wurtzite CdS [P63mc]
functional: HSE06 with spin-orbit coupling
E_g (HSE06+SOC): 2.21 eV
Δ_SO (HSE06+SOC): 0.066 eV
spin splitting at the top of the valence band with the HSE06 hybrid functional: 0.000 meV
linear spin-splitting coefficient at the valence band maximum (HSE06): 0.00 eV Å
proportion of Rashba-type spin texture at the VB edge calculated with HSE06: 0.00 %
conduction-band-edge spin splitting calculated with HSE06: 0.000 meV
observed: band gap 2.42 eV (hexagonal)

Ba3P3Sn [P2_1/c]
functional: r²SCAN+rVV10
net magnetic moment μ: 0.00 μB per atom

Cu2SiTe4Zn [I-4]
functional: the study of doping limits (r²SCAN, against HSE06's band edges)
E_F − E_V at the p-type doping limit: -0.07 eV
E_C − E_F at the n-type doping limit: 0.82 eV
higher of the two doping limits, each measured into the gap from its band edge: 0.82 eV

MgZn2S3 [Cmc21], (110) surface, against: water
functional: r²SCAN+rVV10
semilocal ionization energy: 6.48 eV
semilocal electron affinity χ = E_vac − E_C: 3.24 eV

BCu3S4 [I-42m]
functional: DFT-r2SCAN
net magnetic moment μ: 0.00 μB per atom

Lu2O2S [P-3m1]
functional: DFT-HSE06
calculated E_gap: 4.14 eV
observed: band gap 4.48 eV (powder, diffuse reflectance)

CuSi2Tb [Cmcm]
functional: DFT-r2SCAN
bulk modulus K: 115 GPa

In2MgS4 [Fd-3m]
functional: DFT-r2SCAN
mass density: 4.04 g/cc
energy relative to competing phases: -10 meV per atom
E_coh: 3.65 eV/atom
observed: density 4.132 g/cm³ (spinel, X-ray density)

Ba3Hf2O7 [I4/mmm]
functional: DFT-r2SCAN
m*_DOS,e: 1.40 mₑ
hole density-of-states effective mass: 8.43 mₑ
minimum CB to CB+1 separation ΔE_min around the CBM: 0.00 eV
minimum directional electron effective mass: 0.47 mₑ
heaviest principal electron mass: 3.69 mₑ
splitting between the spin-up and spin-down conduction band minima: 0.00 eV

Cu2GeS4Sr [I-42m]
functional: DFT-r2SCAN
bulk modulus K: 61 GPa

Ca4OSn2 [I4_1/amd], (001) slab
functional: r²SCAN+rVV10
surface energy σ: 0.54 J/m^2

LaCu4Si2 [Cmmm], (150) surface
functional: DFT-r2SCAN
WF: 3.92 eV